DFT results

* Si-III: PET-OMat-S (machine-learned potential) volume 18.4 Å³/atom [observed: volume 18.26 Å³/atom (diffraction)]